DFT results

Task: estimate the MACE-MPA-0 (machine-learned potential) result for NaAlTe2 in R-3m (remark: without LO-TO splitting).
Answer: highest-frequency Γ mode without LO–TO splitting 233 cm^-1

Task: estimate the HSE result for WOF₃ in Cmcm, #63 (+2.4% biaxial strain parallel to (100), zero out-of-plane strain).
Answer: mean density of states in a window of roughly ±0.2 eV centred on EF 0.433 states/eV per atom

Task: estimate the r²SCAN result for BeCdZn₂S₄ in Amm2, #38.
Answer: E_f -0.93 eV atom⁻¹

Q: What does DFT-LDA give for FrYTe₂ in P6₃/mmc, #194?
A: The calculated E_gap is 1.04 eV.

Task: estimate the HSEsol result for Sr2Au3Ge in R-3m (remark: without LO-TO splitting).
Answer: highest-frequency Γ mode without LO–TO splitting 155 cm^-1

Task: estimate the r²SCAN result for Ga₄N₂PAs in Pm, #6.
Answer: mean density of states in a window of roughly ±0.2 eV centred on EF 0.089 states/eV per atom

Task: estimate the HISS+SOC result for Zr2GaSb3 in P-4m2.
Answer: atomic volume 22.1 Å³ per atom

Task: estimate the GGA-PBEsol result for CuAl₄GaO₈ in R3m, #160.
Answer: atomic volume 9.5 Å³ per atom

Q: What does r²SCAN give for VInO3 in R-3?
A: The atomic volume is 11.4 Å³ per atom.

Q: What does optB86b-vdW+SOC give for Ti₂Sn in P6₃/mmc, #194 (remark: doubtful)?
A: The mean density of states in a window of roughly ±0.2 eV centred on EF is 0.591 states/eV per atom.

Task: estimate the HSE result for Ba₂Zn₄Bi₃P in C222, #21 (ε_biax = +3% in the (001) plane).
Answer: calculated E_gap 0.00 eV

Q: What does GGA-PBEsol give for Pt₈NiPd in P4/m, #83 (+1.6% biaxial strain parallel to (001), zero out-of-plane strain) (remark: without LO-TO splitting)?
A: The highest-frequency Γ mode without LO–TO splitting is 190 cm^-1.

Q: What does r²SCAN give for La3In2 in Immm?
A: The mean density of states in a window of roughly ±0.2 eV centred on EF is 0.776 states/eV per atom.

Task: estimate the M08-SO result for AlGa₂NAs₂ in Imm2, #44 (uniaxial [100] strain of +2.25%, laterally clamped).
Answer: calculated smallest valence-to-conduction band gap at the same k-point 2.560 eV

Task: estimate the r²SCAN result for SnFe₃Ge₂ in P6/mmm, #191.
Answer: atomic volume 15.7 Å³ per atom

Task: estimate the HLE17 result for Ga₂AlP₂Sb in P3m1, #156 (pressure: 3 GPa).
Answer: calculated E_gap 0.22 eV

Q: What does DFT-LDA give for HfLiZn in P-6m2 (on the lattice of HfCuZn)?
A: The mean density of states in a window of roughly ±0.2 eV centred on EF is 0.797 states/eV per atom and the average vF is 2.892 10⁵ m/s.

Q: What does M11 give for ordered Sn₀.₁₂₅Si₀.₈₇₅ in Pmm2, #25 (in the GeSi₇ lattice)?
A: The calculated E_gap is 4.62 eV.

Task: estimate the r2SCAN+D3(BJ)-ATM result for CdAlNO in Pmc21 (on the lattice of ZnAlNO) (remark: without LO-TO splitting).
Answer: highest-frequency Γ mode without LO–TO splitting 941 cm^-1

Task: estimate the r²SCAN result for HfZr₂TiO₈ in P4̄2m, #111 (+1% biaxial strain parallel to (100), zero out-of-plane strain).
Answer: min. optical phonon freq. at Γ (imag. as negative) 103.3 cm^-1, average high-frequency dielectric constant 5.240 and directionally averaged long-wavelength refractive index 2.289

Task: estimate the r2SCAN+rVV10 result for hexagonal gallium monosulfide (+1.2% shear deformation between [11̄00] and [0001]).
Answer: calculated E_gap 2.03 eV
When unstrained GaS (P63/mmc) is measured, the band gap is 2.53 eV.

Q: What does r2SCAN+D3(BJ) give for Rh3P3I5Cl in P31m?
A: The E_f is -0.57 eV atom⁻¹.

Q: What does DFT-LDA give for Ga₅N₄ in R3̄m, #166 (remark: doubtful: it includes the strain energy of another functional's geometry)?
A: The E_f is -0.25 eV atom⁻¹.

Task: estimate the GGA-PBEsol result for zinc-blende InSb in F-43m (at 2 GPa) (remark: without LO-TO splitting).
Answer: highest-frequency Γ mode without LO–TO splitting 183 cm^-1
Experiment gives InSb (zincblende, F-43m) at ambient pressure a highest zone-centre phonon of 179.6 cm⁻¹ (300 K, polarized micro-Raman).

Q: What does HSE06+BSE give for AlTaO₄ (aluminium tantalate) in P2/c, #13?
A: The ground-state direct-exciton binding energy is 0.769 eV, the E_opt (first bright exciton) is 4.882 eV and the BSE refractive index at 589 nm is 2.190.

Task: estimate the SevenNet-l3i5 (machine-learned potential) result for Bi₂ScO₄F in C2/m, #12.
Answer: min. optical phonon freq. at Γ (imag. as negative) 58.61 cm^-1

Task: estimate the AM05 result for ordered Mg₀.₄Cd₀.₆Se in Cm, #8 (remark: doubtful: it includes the strain energy of another functional's geometry).
Answer: E_f -0.82 eV atom⁻¹

Task: estimate the rev-vdW-DF2 result for LaRh₃Ga₂ in P6/mmm, #191.
Answer: atomic volume 17.5 Å³ per atom

Task: estimate the r²SCAN result for Ta in Im-3m (+1.2% uniaxial strain along [111]).
Answer: length of lattice vector a 3.312 Å, calculated density 16.55 g/cm3, mean NN distance 2.858 Å, shortest Ta–X distance (X in the first shell) 2.858 Å, longest Ta–X distance (X = first-shell neighbor) 2.898 Å and strain averaged over the two transverse directions -0.407 %
As measured, unstrained Ta (Im-3m) has a density of 16.654 g/cm³ (at STP). As measured, unstrained Ta (cubic, Im-3m) has a = 3.3 Å.

Q: What does r²SCAN give for cubic Laves phase SrPd₂?
A: The atomic volume is 20.2 Å³ per atom.
When it is measured, the volume is 19.97 Å³/atom (diffraction).

Task: estimate the GGA-PBEsol result for SrLaPSe in R3m (-0.8% biaxial strain in the (0001) plane) (remark: doubtful).
Answer: static dielectric constant κ 20.2

Task: estimate the r2SCAN+rVV10 result for Lu₂HfO₅ in C2/c, #15 (remark: doubtful).
Answer: directional harmonic mean hole mass ⟨1/mh*⟩⁻¹ 2.190 m₀